Computed values

crystal, symmetry, case, functional, atomic volume [Å³ per atom], measured
trigonal ordered PtSe₁.₂₅Te₀.₇₅, P3m1, +1% uniaxial strain along [1-100], PBE+D3(BJ), 21, -
monoclinic Ga1 O10 Sb4 V1, Cm, -1.6% biaxial strain in the (001) plane, PET-OMat-S (machine-learned potential), 15, -
monoclinic SiS₂ (silicon disulfide), C2, -, MACE-MPA-0 (machine-learned potential), 27, SiS2 (I-42d): volume 21.34 Å³/atom (diffraction)
trigonal ordered MoS₁.₂₅Se₀.₇₅, P3m1, -, PET-OMat-S+D3(BJ) (machine-learned potential), 18, -
monoclinic Co1 Ni3 Si4, Pm, -, MACE-MPA-0 (machine-learned potential), 12, -
cubic Ba2 O6 Ti1 Zr1, Fm3̄m, -, SevenNet-l3i5 (machine-learned potential), 14, -
orthorhombic Bi1 Hf2 K1 O6, Amm2, started as Amm2, MACE-MPA-0 (machine-learned potential), 15, -
antiperovskite Sc₃InB, -, -, DFT-PBEsol, 20, volume 18.96 Å³/atom (diffraction)